Calculated properties

formula, symmetry, case, theory, remark, energy of formation [eV per atom], measured
SbNbS₄, P2/m, -, DFT (PBE), doubtful: it includes the strain energy of another functional's geometry, -0.6, -
monoclinic hafnium oxide, P2₁/c, -, r2SCAN meta-GGA, -, -3.8, formation enthalpy = -1145 kJ/mol (monoclinic)
TiHfS₂Se₂, P2/m, "2D sheet, thickness 1 layer", r2SCAN meta-GGA, doubtful: it includes the strain energy of another functional's geometry, -1.5, -
Hf₅Se₆Te₄, P3m1, -, DFT (PBE), doubtful: it includes the strain energy of another functional's geometry, -1.1, -
ZrHfN₂, P-6m2, -, DFT-LDA, -, -2.2, -
Ni₂CoTi₃GeSi₂, Pm, -, DFT (PBEsol), -, -0.8, -
hafnium titanate (HfTiO₄), Pmmm, -, MACE-MPA-0+D3(BJ) (machine-learned potential), -, -3.4, "HfTiO4 (orthorhombic alpha-PbO2 type, disordered, Pbcn): formation enthalpy = -2034 kJ/mol (powder, 298 K, oxide-melt solution calorimetry with tabulated oxide enthalpies)"
pyrite-type OsS2, Pa-3, -, PW91, doubtful: it includes the strain energy of another functional's geometry, -0.4, "formation enthalpy = -146.9 kJ/mol (cubic, 298 K)"
tin dioxide (SnO₂), P4₂/nmc, -, DFT (PBE), -, -1.5, "SnO2 (rutile, P42/mnm): formation enthalpy = -138.8 kcal/mol"
SnSSe, Cm, -, PBE+D3(BJ), -, -0.5, -
D1a Ni₄W, -, -, vdW-DF, doubtful: it includes the strain energy of another functional's geometry, 0.0, -
MoFeSi₂, P2₁, -, r²SCAN+rVV10, doubtful: it includes the strain energy of another functional's geometry, -0.2, -
3R-MoSSe, R3m, -, PBE+D3(BJ), -, -0.8, -
AlIn₂PAs₂, Imm2, -, DFT (PBEsol), -, -0.3, -
NiFeB₂, Pmn2₁, -, PET-OMat-S (machine-learned potential), -, -0.3, -
Ti₂Zr, P6/mmm, -, DFT (PBE), doubtful: it includes the strain energy of another functional's geometry, 0.0, -
GaLuO₃, R3c, -, DFT (PBE), -, -2.6, -
CaB6, Pm-3m, -, DFT (PBE), -, -0.4, formation enthalpy = -28.6 kcal/mol (298 K)
tin disulfide (SnS₂), Fd-3m, -, revTPSS, doubtful: it includes the strain energy of another functional's geometry, -0.5, "SnS2 (hexagonal, P-3m1): formation enthalpy = -153.6 kJ/mol (298.15 K)"
AgSe, F-43m, -, DFT (PBEsol), -, 0.1, -
half-Heusler NiMnSb, F-43m, -, DFT-LDA, doubtful: it includes the strain energy of another functional's geometry, 0.0, -
ZnBeO₂, Pmn2₁, -, DFT (PBEsol), -, -2.1, -
W₃NbSe₂S₂Te₄, Pm, -, optB88-vdW, -, -0.5, -
ZrHfS₂Te₂, P3m1, -, PBE+D3(BJ), -, -1.3, -